Calculations on ordered InTe₀.₅Se₀.₅ (space group #156) with HSE06+D3 yield a cell volume per atom of 33.1 Å³/atom.

With MACE-MPA-0 (machine-learned potential), we obtain for Cu₂CdSnS₄ (space group #1) a cell volume per atom of 22.0 Å³/atom.

With GGA-PBEsol, we obtain for Ag₂HgPbS₂Te₂ (space group #5) (+1% strain applied along the [010] axis) a cell volume per atom of 28.8 Å³/atom.

Calculations on In7AlSb8 (space group Amm2) (-3% uniaxial strain along [010]) with PET-OMat-S (machine-learned potential) yield a cell volume per atom of 35.2 Å³/atom.

Calculations on TiWIr₆ (space group #187) with GGA-PBEsol yield a cell volume per atom of 14.2 Å³/atom.

With SevenNet-0 (machine-learned potential), we obtain for La4IrO7 (space group C2/m) (-3% uniaxial strain along [010]) a cell volume per atom of 15.6 Å³/atom.

With r²SCAN, we obtain for Ba2EuSb2 (space group P-3m1) a cell volume per atom of 42.2 Å³/atom.

With PET-OMat-S+D3(BJ) (machine-learned potential), we obtain for thiourea (CH₄N₂S) phase VI (pressurized to 2 GPa) a cell volume per atom of 9.2 Å³/atom.

With GAM, we obtain for In₄Al₂PAs₅ (space group #156) a cell volume per atom of 27.7 Å³/atom.

With GGA-PBEsol, we obtain for Co₂Ag₃ (space group #166) a cell volume per atom of 14.3 Å³/atom.

Calculations on Ag₂S (space group #63) with GGA-PBEsol yield a cell volume per atom of 19.4 Å³/atom. Experimentally, Ag2S (P21/c) has a volume of 18.90 Å³/atom (diffraction).

Calculations on InCrFCl₂ (space group #123) (ferromagnetic alignment) with r²SCAN yield a cell volume per atom of 21.0 Å³/atom.

Calculations on Ag₆In₂SnSb (space group #187) with r²SCAN yield a cell volume per atom of 22.0 Å³/atom.

Calculations on Cr₃S₄ (space group #148) (pressurized to 2 GPa) with GGA-PBEsol yield a cell volume per atom of 15.1 Å³/atom. Measurements on Cr3S4 (C2/m) at ambient pressure find a volume of 15.71 Å³/atom (diffraction).

With PET-OMat-S (machine-learned potential), we obtain for IrMoO₅ (space group #38) a cell volume per atom of 13.4 Å³/atom.

With GGA-PBEsol, we obtain for Pd₃Pt₂Fe₃ (space group #166) (remark: not the ground state) a cell volume per atom of 13.9 Å³/atom.